{"formula": "rutile hafnium(IV) oxide", "measured": "HfO2 (P21/c): highest zone-centre phonon 773 cm⁻¹ (Raman scattering)", "xc": "PET-OMat-S (machine-learned potential)", "remark": "without LO-TO splitting", "maximum zone-center phonon frequency (no LO-TO splitting) [cm^-1]": 775}
{"formula": "KFeTe2", "sg": "C2/c", "case": "+3% biaxial strain in the (010) plane", "xc": "PBE", "V/N [Å³ per atom]": 35}
{"formula": "Mn2HfTiO6", "sg": "R3", "case": "+0.5% biaxial strain in the (0001) plane", "xc": "LDA", "maximum site-projected spin moment [μB]": 4.068, "E(ε) − E(0) [meV atom⁻¹]": 0.377, "mean in-plane stress (negative in compression) [GPa]": 1.403}
{"formula": "cubic Si2 Sn1", "sg": "Fm-3m, #225", "xc": "r2SCAN", "V/N [Å³ per atom]": 23}